When wolframite-type NiWO$_4$ (spin spiral, turn angle 90°) is calculated with HSEsol, the largest spin moment on one atom is 1.687 μB and the energy relative to the parallel start is -2.137 meV per Ni atom. In the lab, NiWO4 (P2/c) shows an ordered moment of 2.25 μB (for Ni, by neutron diffraction, on a single crystal).
When As2 Mg2 P1 Sb1 Si2 (space group P1) is calculated with SevenNet-0 (machine-learned potential), the lowest optical phonon at the zone centre (negative if imaginary) is 35.31 cm⁻¹.